1. lead sulfide (PbS) (P6$_3$mc), (10$\bar{1}$0) surface plane, thickness t = 10.7 Å: LDA electron affinity 4.56 eV [experiment: PbS (Fm-3m): electron affinity = 4.6 eV (300 K)]
2. PdNiGaAs (Pmn21): MACE-MPA-0 (machine-learned potential) bulk modulus 103 GPa
3. MoSiC$_2$ (R3m), (11$\bar{2}$0) surface plane, thickness t = 7.8 Å: PET-OMAD-S (machine-learned potential) surface energy 2.15 J/m²
4. MnNaP (P4/nmm), (100) surface plane, thickness t = 9.3 Å: GGA-PBEsol surface energy 1.15 J/m²
5. WVS4 (P-6m2), substitutional Ga on the vanadium site, substituted fraction x = 1/4: vdW-DF-C09 density of states within about 0.4 eV of the Fermi level 0.386 states/eV per atom, spin polarisation near the Fermi level 8.91 %, net spin moment of the cell 1.856 μB, largest spin moment on one atom 0.570 μB
6. NbSi6C7 (R3m), P substituting for Si (site 5 of 6), 4.17% P: rev-vdW-DF2 density of states within about 0.4 eV of the Fermi level 0.166 states/eV per atom
7. GaB2P3 (P3m1), Se substituting for P (next to 1 B), 1 in 12: GGA-PBE calculated gap between filled and empty levels 0.000 eV
8. TiGeO$_4$ (I4$_1$/a): GGA-PBEsol lattice constant a 4.699 Å, lattice constant c 10.21 Å
9. TaGe2 (P6222): GGA-PBE volume 16.4 Å³ per atom [experiment: volume = 15.79 Å³/atom (diffraction)]
10. Na$_3$ClI$_2$ (P$\bar{3}$m1), (11$\bar{2}$0) surface plane, thickness t = 8.8 Å: BLYP (remark: doubtful: it includes the strain energy of another functional's geometry) surface energy 0.13 J/m²
11. HfTi$_2$CN$_2$ (Immm): LDA density of states within about 0.2 eV of the Fermi level 0.338 states/eV per atom
12. Al$_2$CTe (R3m), (11$\bar{2}$0) surface plane, thickness t = 5.5 Å: GGA-PBE mean distance to the nearest neighbour 2.106 Å, distance between the film's outermost nuclei 4.564 Å, shortest distance between two atoms 1.873 Å
13. tantalum diselenide (TaSe$_2$) (P6$_3$/mmc), 2D form, 2-layer: optB88-vdW density of states within about 0.2 eV of the Fermi level 0.828 states/eV per atom
14. Nb$_2$As$_3$P (Cm), (010) surface plane, thickness t = 8.3 Å: r²SCAN+D3(BJ) (remark: doubtful) work function 4.55 eV
15. Fe7CoNi6 (P4/mmm), Cu substituting for Ni (site 2 of 3), 8.33% Cu: GGA-PBEsol (remark: doubtful: differences from other cells or methods may come from unequal k-meshes, smearings or other settings) spin polarisation near the Fermi level -26.38 %, net spin moment of the cell 45.33 μB, largest spin moment on one atom 2.558 μB
16. SrKCO$_3$F (P$\bar{6}$m2), (11$\bar{2}$0) surface plane, thickness t = 10.5 Å: r²SCAN calculated band gap 4.30 eV [experiment: bulk SrKCO3F (P-6m2): optical gap = 6.36 eV (single crystal, UV transmission cut-off wavelength)]